Computed values

| formula | symmetry | case | theory | result | experiment |
|---|---|---|---|---|---|
| PtZn2 | P-3m1 | - | DFT-r2SCAN | lattice constant a 2.832 Å; lattice constant c 6.298 Å; density 12.37 g/cm³; mean distance to the nearest neighbour 2.647 Å | - |
| In4Al2PSb5 | P3m1 | +3% biaxial strain parallel to (0001) | DFT-r2SCAN | lattice constant a 4.585 Å; lattice constant c 21.80 Å; density 4.824 g/cm³; mean distance to the nearest neighbour 2.733 Å; shortest distance from In to its first shell of neighbours 2.578 Å; longest distance from In to its first shell of neighbours 2.853 Å | - |
| beta-vanadium(V) oxide | - | -1.2% biaxial strain parallel to (001) | r²SCAN+D3(BJ) | lattice constant a 6.192 Å; lattice constant b 3.492 Å; lattice constant c 7.199 Å; density 3.880 g/cm³; mean distance to the nearest neighbour 1.683 Å; shortest distance from O to its first shell of neighbours 1.559 Å | V2O5 (P21/m): a = 7.102, b = 3.567, c = 6.274 Å (powder X-ray diffraction, on the paper's own axes); unstrained V2O5 (rhombic, Pmmn): density 3.357 g/cm³ (291 K) |
| cobalt monoxide | Cmc2_1 | - | DFT-PBEsol | lattice constant a 3.104 Å; lattice constant b 5.092 Å; lattice constant c 5.302 Å; density 5.938 g/cm³; mean distance to the nearest neighbour 1.887 Å | CoO (rock salt, Fm-3m): density 6.44 g/cm³ (303 K, X-ray density) |
| CsAgO2 | C2/c | - | DFT-HSE06 | lattice constant a 7.211 Å; lattice constant b 9.972 Å; lattice constant c 5.833 Å; density 4.541 g/cm³; mean distance to the nearest neighbour 2.243 Å; β of the conventional cell 108.0 ° | - |
| SiH | R-3m | - | r²SCAN+D3(BJ) | lattice constant a 3.865 Å; lattice constant c 14.60 Å; density 1.534 g/cm³; mean distance to the nearest neighbour 1.487 Å | - |
| CdBe3S4 | R3m | pressure: 0.5 GPa | DFT-r2SCAN | lattice constant a 3.576 Å; lattice constant c 36.23 Å; density 3.324 g/cm³; mean distance to the nearest neighbour 2.137 Å; mean distance from the Be site to its 4 nearest neighbours 2.149 Å | - |
| ordered BaI0.5Br1.5 | P-4m2 | - | DFT-r2SCAN | lattice constant a 5.577 Å; lattice constant c 7.894 Å; density 4.338 g/cm³; mean distance to the nearest neighbour 3.400 Å | - |
| AgInSSe | Cc | - | DFT-HSE06 | lattice constant a 8.539 Å; lattice constant b 8.548 Å; lattice constant c 7.167 Å; density 5.234 g/cm³; mean distance to the nearest neighbour 2.530 Å; β of the conventional cell 126.0 ° | - |
| RbLiZnF6 | P312 | +0.75% uniaxial strain along [0001] | DFT-r2SCAN | lattice constant a 5.116 Å; lattice constant c 6.139 Å; density 3.243 g/cm³; mean distance to the nearest neighbour 1.996 Å; shortest distance from Zn to its first shell of neighbours 1.885 Å; longest distance from Zn to its first shell of neighbours 1.885 Å | - |
| Zn2SiO4-III | Pnma | - | DFT-r2SCAN | lattice constant a 10.28 Å; lattice constant b 6.657 Å; lattice constant c 5.064 Å; density 4.272 g/cm³; mean distance to the nearest neighbour 1.723 Å; shortest distance from O to its first shell of neighbours 1.628 Å | a = 10.29, b = 6.671, c = 5.069 Å (synchrotron powder XRD, on the paper's own axes); Zn2SiO4 (willemite, R-3): density 4 g/cm³ (specific gravity of mineral) |
| Zn3Se2Te | C222 | - | DFT-r2SCAN | lattice constant a 5.823 Å; lattice constant b 17.45 Å; lattice constant c 5.812 Å; density 5.419 g/cm³; mean distance to the nearest neighbour 2.494 Å | - |
| AlB4N5 | R3m | - | DFT-r2SCAN | lattice constant a 2.670 Å; lattice constant c 32.84 Å; density 3.447 g/cm³; mean distance to the nearest neighbour 1.568 Å | - |
| InGa3P2Sb2 | P-4m2 | - | DFT-r2SCAN | lattice constant a 4.176 Å; lattice constant c 11.81 Å; density 5.072 g/cm³; mean distance to the nearest neighbour 2.522 Å | - |
| ZnAlAsSe | R3m | -1% biaxial strain in the (0001) plane | DFT-r2SCAN | lattice constant a 3.969 Å; lattice constant c 19.73 Å; density 4.558 g/cm³; mean distance to the nearest neighbour 2.425 Å; shortest distance from Zn to its first shell of neighbours 2.420 Å; longest distance from Zn to its first shell of neighbours 2.472 Å | - |
| ScGa2AlN4 | Cmmm | +3% biaxial strain in the (010) plane | DFT-r2SCAN | lattice constant a 6.210 Å; lattice constant b 8.271 Å; lattice constant c 3.112 Å; density 5.556 g/cm³; mean distance to the nearest neighbour 2.043 Å; shortest distance from Ga to its first shell of neighbours 2.069 Å | - |
| body-centered tetragonal gallium | - | - | DFT-PBEsol | lattice constant a 2.823 Å; lattice constant c 4.451 Å; density 6.529 g/cm³; mean distance to the nearest neighbour 2.823 Å | Ga (orthorhombic, Cmce): density 5.907 g/cm³ (293 K) |
| NaBC | P6_3/mmc | - | DFT-HSE06 | lattice constant a 2.799 Å; lattice constant c 8.355 Å; density 2.684 g/cm³; mean distance to the nearest neighbour 1.957 Å | - |
| Ba2WO5 | Pnma | +3.6% uniaxial strain along [100] | DFT-r2SCAN | lattice constant a 7.689 Å; lattice constant b 5.721 Å; lattice constant c 11.38 Å; density 7.148 g/cm³; mean distance to the nearest neighbour 2.095 Å; shortest distance from W to its first shell of neighbours 1.829 Å | Ba2WO5 (Pnma): a = 7.383, b = 5.714, c = 11.47 Å (single crystal, single-crystal X-ray diffraction, on the paper's own axes) |
| SnZrCl6 | R-3 | - | DFT-HSE06 | lattice constant a 6.666 Å; lattice constant c 18.23 Å; density 3.001 g/cm³; mean distance to the nearest neighbour 2.521 Å; shortest distance from Zr to its first shell of neighbours 2.472 Å; longest distance from Zr to its first shell of neighbours 2.472 Å | - |
| Mg2GeSe4 | Fd-3m | pressure: 1.5 GPa | DFT-r2SCAN | lattice constant a 10.80 Å; density 4.605 g/cm³; mean distance to the nearest neighbour 2.472 Å | - |
| ordered InAs0.2Sb0.8 | Cm | - | DFT-r2SCAN | lattice constant a 15.16 Å; lattice constant b 4.579 Å; lattice constant c 11.20 Å; density 5.581 g/cm³; mean distance to the nearest neighbour 2.765 Å; β of the conventional cell 119.6 ° | - |
| Ba4Sn3O10 | I4/mmm | - | DFT-r2SCAN | lattice constant a 4.143 Å; lattice constant c 29.83 Å; density 6.912 g/cm³; mean distance to the nearest neighbour 2.235 Å | - |
| CaZr2TeO8 | Cmmm | - | DFT-HSE06 | lattice constant a 6.743 Å; lattice constant b 6.876 Å; lattice constant c 6.586 Å; density 5.200 g/cm³; mean distance to the nearest neighbour 1.980 Å; shortest distance from Te to its first shell of neighbours 1.907 Å | - |
| V2MoO8 | Cmm2 | uniaxial strain ∥ [001]: +1% | DFT-r2SCAN | lattice constant a 3.637 Å; lattice constant b 19.12 Å; lattice constant c 4.186 Å; density 3.716 g/cm³; mean distance to the nearest neighbour 1.718 Å; shortest distance from V to its first shell of neighbours 1.579 Å | V2MoO8 (Cmm2): a = 3.62, b = 19.4, c = 4.13 Å (diffraction, on the paper's own axes) |
| Ti4Al3 | P6/mmm | - | DFT-r2SCAN | lattice constant a 5.148 Å; lattice constant c 4.932 Å; density 3.997 g/cm³; mean distance to the nearest neighbour 2.574 Å | - |
| LiLuS2 | R-3m | - | DFT-PBEsol | lattice constant a 3.779 Å; lattice constant c 18.17 Å; density 5.455 g/cm³; mean distance to the nearest neighbour 2.655 Å | a = 3.813, c = 18.41 Å |
| LaPb3 | R-3m | - | DFT-PBEsol | lattice constant a 6.900 Å; lattice constant c 8.464 Å; density 10.86 g/cm³; mean distance to the nearest neighbour 3.450 Å; mean distance from La to its 12 nearest neighbours 3.452 Å | - |
| Sr4As2ClBr | P2/m | -1% biaxial strain parallel to (100) | DFT-r2SCAN | lattice constant a 7.767 Å; lattice constant b 4.488 Å; lattice constant c 7.774 Å; density 4.002 g/cm³; mean distance to the nearest neighbour 3.106 Å; shortest distance from Cl to its first shell of neighbours 3.303 Å | - |
| Co3Ni | Pm-3m | - | DFT-r2SCAN | lattice constant a 3.498 Å; density 9.138 g/cm³; mean distance to the nearest neighbour 2.473 Å; mean distance from Co to its 12 nearest neighbours 2.473 Å | - |
| CsK2Sb | Fm-3m | - | DFT-r2SCAN | lattice constant a 8.647 Å; density 3.420 g/cm³; mean distance to the nearest neighbour 3.744 Å; shortest distance from K to its first shell of neighbours 3.744 Å; longest distance from K to its first shell of neighbours 3.744 Å | a = 8.61 Å (DO3 type, cubic) |
| bismuth indate | Pna2_1 | +1.5% biaxial strain parallel to (010) | DFT-HSE06 | lattice constant a 6.025 Å; lattice constant b 5.539 Å; lattice constant c 8.649 Å; density 8.556 g/cm³; mean distance to the nearest neighbour 2.143 Å; shortest distance from Bi to its first shell of neighbours 2.138 Å | BiInO3 (Pna21): a = 5.955, b = 5.602, c = 8.386 Å (diffraction, on the paper's own axes) |